| Formula | Space group | measured | Functional | Remark | Volume [Å³/atom] |
|---|---|---|---|---|---|
| PdBaAs | P-6m2 | - | r2SCAN+SOC | - | 26.2 |
| Ti2NiPtAl10 | I4/mmm | - | r2SCAN | - | 15.8 |
| CuPdNi3 | Cmcm | - | MACE-MPA-0 (machine-learned potential) | - | 12.1 |
| chalcopyrite AlCuTe2 | - | - | LDA | - | 26.3 |
| ZnCuRh2Sc4 | R-3m | - | MACE-MPA-0 (machine-learned potential) | - | 17.3 |
| YbCs2Br3Cl | Immm | - | r2SCAN | - | 38.8 |
| ZnFe6Ge | P4/mmm | - | PBEsol | - | 11.6 |
| In4AgCu3Te8 | Cm | - | PBEsol | - | 30.5 |
| V5IrGa2 | I4/mmm | - | SevenNet-0 (machine-learned potential) | doubtful: it relaxed to a cell whose proportions differ from the given one's by over 8% | 13.9 |
| HfNb2VC4 | I4/mmm | - | PBEsol | - | 10.8 |
| Mg2Zn4Se4TeS | Cm | - | r2SCAN | - | 24.3 |
| AlGa3As4 | Fmm2 | - | PBEsol | - | 22.7 |
| LiS | Fmmm | - | MACE-MPA-0 (machine-learned potential) | doubtful: it relaxed to a cell whose proportions differ from the given one's by over 8% | 21.0 |
| Al6RuFe | Pmn2_1 | - | r2SCAN | - | 16.2 |
| Cd4MgS5 | R3m | - | r2SCAN | - | 24.9 |
| Ca2GeS4 | Fddd | - | SevenNet-l3i5 (machine-learned potential) | - | 25.4 |
| Sr2Ag2ZrSe5 | C2/m | - | PBEsol | - | 24.5 |
| Ni6PtCo2 | C2/m | - | r2SCAN | - | 11.2 |
| Co2N | Pnnm | volume 9.52 Å³/atom (diffraction) | PET-OMat-S (machine-learned potential) | - | 9.1 |
| V2Nb2ZrHf3N8 | P1 | - | r2SCAN | - | 10.9 |
| ZnMg3O4 | P4/nmm | - | HSE06 | - | 9.4 |
| Ga2Zn6Ag3BO12 | I222 | - | PBEsol | - | 11.8 |
| Pd2ZrHfGe2 | Cm | - | PBEsol | - | 17.2 |
| GaAlIn2SSe3 | Pm | - | HSE06+D3(BJ) | - | 24.9 |
| ZrHf4S5Se5 | Cm | - | HSE06+D3 | - | 24.3 |
| Cu8Ag | R-3 | - | PBEsol | - | 12.0 |
| GaAuAgTi | P4/nmm | - | MACE-MPA-0 (machine-learned potential) | - | 17.0 |
| Sn4RbCsBr10 | I422 | - | SevenNet-0+D3(BJ) (machine-learned potential) | - | 33.3 |
| CoInAgCu2 | Cmcm | - | MACE-MPA-0 (machine-learned potential) | - | 15.0 |
| ScHfAu4 | C2/m | - | PET-OMat-S (machine-learned potential) | - | 18.7 |
| CdAgCuGeS2Se2 | C2 | - | PET-OMat-S (machine-learned potential) | - | 23.6 |
| Ga5AlTi8 | C2/m | - | PBEsol | - | 15.3 |